[GGA-PBE] rhombohedral AlVO3 [R32]: average volume per atom = 9.5 Å^3/atom
[r2SCAN meta-GGA] monoclinic NaLuO2 [C2/c]: average volume per atom = 12.9 Å^3/atom
[HSE06 hybrid DFT] BaAgP [P-6m2]: average volume per atom = 26.2 Å^3/atom [experiment: BaAgP (P63/mmc): volume = 25.76 Å³/atom (diffraction)]
[r2SCANh] tetragonal CuScS2 [I-42d]: average volume per atom = 21.0 Å^3/atom [experiment: CuScS2 (P3m1): volume = 18.40 Å³/atom (diffraction)]
[r2SCAN+rVV10] TlInBrCl [P21/m]: average volume per atom = 30.4 Å^3/atom
[r2SCAN meta-GGA] LiMgRhAu [F-43m]: average volume per atom = 14.5 Å^3/atom
[r2SCAN meta-GGA] orthorhombic Y3B10C4 [Amm2], spin polarisation off: average volume per atom = 10.4 Å^3/atom
[GGA-PBE] cubic SrDyRh2 [Fm-3m]: average volume per atom = 21.5 Å^3/atom
[r2SCANh] Cd3ZnS4 [P-43m]: average volume per atom = 23.7 Å^3/atom
[r2SCAN+U] monoclinic ScCr2F7 [C2/m]: average volume per atom = 14.6 Å^3/atom
[r2SCAN meta-GGA] tetragonal Li2HgO2 [I4/mmm]: average volume per atom = 14.0 Å^3/atom
[r2SCAN+U] triclinic Cs2Fe(SO4)F2 [P-1]: average volume per atom = 20.5 Å^3/atom